{"formula": "Hf3SnO8", "sg": "P-1, No. 2", "xc": "DFT (r2SCAN)", "static relative permittivity": 18.9, "experimental value": "Hf3SnO8 (alloy, Pbcn): static permittivity = 13 (dielectric measurement)"}
{"formula": "MnCo3Ge2(0001) slab", "sg": "P-3m1, No. 164", "xc": "DFT (r2SCAN)", "DFT-r2SCAN adsorption energy of atomic hydrogen [eV]": -0.06, "DFT-r2SCAN adsorption energy of atomic nitrogen [eV]": 0.10, "hydrogen adsorption energy minus nitrogen adsorption energy with the r2SCAN meta-GGA functional [eV]": -0.16}
{"formula": "cubic perovskite CaTiO3(001) slab", "xc": "DFT (r2SCAN)", "remark": "perhaps lowered by a distortion", "E_surf [J m⁻²]": 1.19}
{"formula": "Rh2InSn2", "sg": "Pmmn, No. 59", "case": "spin-restricted", "xc": "DFT (r2SCAN)", "E_f [eV/atom]": -0.43}
{"formula": "BaAg3In3", "sg": "Pmmn, No. 59", "xc": "DFT (r2SCAN)", "calculated band gap [eV]": 0.00}
{"formula": "BaGaAlS4", "sg": "P4/nbm", "xc": "DFT (r2SCAN)", "modulus of rigidity [GPa]": 20, "Young modulus [GPa]": 50}
{"formula": "SrRhBi2", "sg": "Immm, No. 71", "xc": "r2SCAN+rVV10", "modulus of rigidity [GPa]": 24, "Young modulus [GPa]": 65}
{"formula": "MgZr4O9", "sg": "C2/m, No. 12", "xc": "DFT (r2SCAN)", "calculated band gap [eV]": 4.28}
{"formula": "ThNCl", "sg": "R-3m", "xc": "optB86b-vdW", "calculated density [g/cm^3]": 7.07, "energy above the convex hull of competing phases [meV/atom]": 61}
{"formula": "Ti3NbC4", "sg": "Cmmm", "xc": "DFT (r2SCAN)", "compression modulus [GPa]": 276}
{"formula": "TiAl8C7", "sg": "R-3m, No. 166", "xc": "hybrid DFT (HSE06)", "E_f [eV/atom]": -0.23}
{"formula": "Co16Ru47Hg", "sg": "Cm, No. 8", "xc": "DFT (r2SCAN)", "largest atom-resolved magnetic moment [Bohr magnetons]": 1.44, "μ_0M_s [T]": 0.00, "magnitude of the spin polarisation P at the Fermi energy [%]": 1}